Computed values

DFT (r2SCAN) predicts that the potassium technetium chloride KTcCl₆ (#166) (+1.12% shear strain between [1-100] and [11-20]) has a density of electronic states g(E) within roughly 0.2 eV on either side of the Fermi level of 1.373 states/eV per atom, a ΔE vs. the undeformed cell of 0.020 meV atom⁻¹ and a shear stress component of 0.025 GPa.

BEEF-vdW gives MnRaTeO₆ (#149) (at 6 GPa) a magnetic moment of 0.33 Bohr magnetons per atom.

PET-OMat-S (machine-learned potential) predicts that the Sr-Cu-Al compound Sr₂Cu₂Al (#166) (+2.4% biaxial strain in the (0001) plane, other dimensions held) has a ΔE vs. the undeformed cell of 10.44 meV atom⁻¹ and an average in-plane normal stress (+ tensile, − compressive) of 2.187 GPa.

DFT (PBEsol) gives the U-Fe-Ni-Al compound U₃Fe₂NiAl₃ (#189) (remark: doubtful) an atomic volume of 16.1 Å^3/atom.

hybrid DFT (HSE06) predicts that BeCd3S4 (I-42m) (+2% uniaxial strain along [110], other dimensions held) has a calculated band gap of 2.62 eV.

rev-vdW-DF2 gives Ga₂Al₂SSe₅ (#8) (remark: doubtful) a hole eff. mass (directional harmonic avg.) of 0.444 m_e.

r²SCAN+D3(BJ) predicts that CH₈N₄O₄Se (#2) has an enthalpy of formation of -0.48 eV per atom.

DFT (r2SCAN) predicts that Ca2Zn7Al (P-4m2) has a density of electronic states g(E) within roughly 0.2 eV on either side of the Fermi level of 0.439 states/eV per atom.

DFT (r2SCAN) gives the Ta-Ti-Co-In compound TaTiCoIn (#99) a magnetic moment of 0.27 Bohr magnetons per atom.

SevenNet-l3i5 (machine-learned potential) predicts that InGaMgS4 (R3m) has an enthalpy of formation of -0.76 eV per atom.

MACE-MPA-0 (machine-learned potential) predicts that the Sc-Zr compound ScZr₇ (#71) has an arithmetic mean of the Voigt and Reuss shear moduli of 35.58 GPa, a Young's modulus E in the Hill approximation of 93.12 GPa, a polycrystalline Poisson's ratio ν (Hill average) of 0.309, an aggregate compressional wave velocity V_P of 4.606 km/s, a polycrystalline shear wave velocity of 2.424 km/s and a Debye temperature from elastic constants of 282.0 K.

DFT (PBEsol) predicts that the Co-Pt compound CoPt (#38) has a magnetic moment of 1.12 Bohr magnetons per atom. As measured, CoPt (P4/mmm) has a net moment of 1.2 μB/atom.

hybrid DFT (HSE06) gives the aluminum ruthenium nickel carbide AlRuNi₂C (#123) (remark: without LO-TO splitting) a highest phonon wavenumber at q = 0 (without LO–TO splitting) of 616 cm-1.

HSEsol predicts that the Ba-Cu-Ag-Zn compound Ba₈Cu₃Ag₃Zn₂ (#1) has a calculated band gap of 0.00 eV.

SevenNet-l3i5 (machine-learned potential) gives Fe4CoGa5 (P4/mmm) (-2% biaxial strain in the (001) plane) an atomic volume of 12.2 Å^3/atom.

hybrid DFT (HSE06) predicts that Nb6Pd3Au (Amm2) (remark: doubtful) has a density of electronic states g(E) within roughly 0.2 eV on either side of the Fermi level of 0.579 states/eV per atom.

DFT (r2SCAN) gives NiIr2Cu21 (P2/m) an enthalpy of formation of 0.05 eV per atom.

DFT (PBEsol) predicts that ZrNa₂SeO₆ (#148) has an elastic constant C33 of 247.1 GPa.

PET-MAD-S 1.6 (machine-learned potential) gives the V-Ga compound V₂Ga (#63) an atomic volume of 13.6 Å^3/atom.

DFT (r2SCAN) gives Fe4CoSn2 (R-3m) (at 6 GPa) an a-axis lattice constant of 4.207 Å, a cell parameter along the c axis of 18.61 Å, a D_calc of 9.077 g/cm^3, a mean nearest-neighbor separation of 2.470 Å, a smallest first-neighbour distance of tin of 2.599 Å and a maximum first-shell bond length around tin of 3.181 Å.

hybrid DFT (HSE06) gives IrPtCu2Al2 (Fmm2) a density of electronic states g(E) within roughly 0.2 eV on either side of the Fermi level of 0.355 states/eV per atom.

WC predicts that the Co-Ag-Al compound Co₂AgAl₄ (#166) (spins alternating (11-20) planes) has a density of electronic states g(E) within roughly 0.4 eV on either side of the Fermi level of 0.662 states/eV per atom and a maximum atom-resolved spin moment of 0.000 Bohr magnetons.

AM05+U predicts that the strontium titanium niobium oxide Sr₂TiNbO₆ (#87) has a density of electronic states g(E) within roughly 0.2 eV on either side of the Fermi level of 0.218 states/eV per atom.

AM05 predicts that InAl3SbAs3 (P3m1) has an atomic volume of 26.0 Å^3/atom.

DFT (r2SCAN) gives LaAl2Si2 (P-3m1) a B_0 of 78 GPa.

MACE-MPA-0 (machine-learned potential) gives the Ti-Pt-Al compound TiPtAl₂ (#123) an elastic constant C44 of 92.43 GPa, a polycrystalline Poisson's ratio ν (Hill average) of 0.320, an aggregate compressional wave velocity V_P of 5.432 km/s, a polycrystalline shear wave velocity of 2.794 km/s and a Debye temperature from elastic constants of 375.2 K.

DFT (PBEsol) predicts that the potassium vanadium bromide KVBr₆ (#216) has an atomic volume of 32.0 Å^3/atom.

rev-vdW-DF2 gives InGa5Te3Se3 (Cm) (at 1.5 GPa) an atomic volume of 27.0 Å^3/atom.

DFT (PBEsol) gives the Pt-Co-Al compound Pt₄CoAl₅ (#123) a magnetic moment of 0.05 Bohr magnetons per atom.

DFT (r2SCAN) gives the Sc-Au-Li-Al compound ScAuLiAl (#216) a D_calc of 6.981 g/cm^3, a mean nearest-neighbor separation of 2.772 Å, an a-axis lattice constant of 6.403 Å and a mean distance between the gold site and the 8 closest atoms of 2.772 Å.

r²SCAN+D3(BJ) predicts that C₁₇H₂₂B₁₀ (#2) (at 1 GPa) (remark: doubtful) has a conduction-band effective mass of 4.01 m_e.

DSH predicts that 9R-BaGeO3 (R-3m) has a calculated band gap of 5.26 eV.